- cubic CsPN₂ [Fd-3m]: PET-OMat-S (machine-learned potential) compression modulus 167 GPa
- α-cristobalite-like carbon dioxide: PET-OMAD-S (machine-learned potential) compression modulus 133 GPa [experimental value: CO2 (Pa-3): bulk modulus = 8 GPa (from measured speeds of sound)]
- MgLaAuGa [F-43m]: PET-OMat-S (machine-learned potential) compression modulus 61 GPa
- rhombohedral YInSe₃ [R3c]: GGA-PBEsol compression modulus 62 GPa
- cubic YLaIrZn [F-43m]: GGA-PBEsol compression modulus 92 GPa
- orthorhombic GaTaO₄ (gallium orthotantalate) [Cmmm]: SG4 compression modulus 204 GPa
- hexagonal NbZn₂ [P6/mmm]: MACE-MPA-0 (machine-learned potential) compression modulus 135 GPa
- tetragonal In₄AuCu [I422]: PET-MAD-S 1.6 (machine-learned potential) compression modulus 61 GPa
- cubic ZrIrAgAl [F-43m]: HSE12s compression modulus 172 GPa
- tetragonal LaRu₂Si₂N [I4/mmm]: SevenNet-l3i5 (machine-learned potential) compression modulus 158 GPa
- monoclinic Au₂SiBi₂ [P2₁/m]: GGA-PBEsol compression modulus 65 GPa
- tetragonal SrMgPdSi₂ [I-4m2]: GGA-PBEsol compression modulus 82 GPa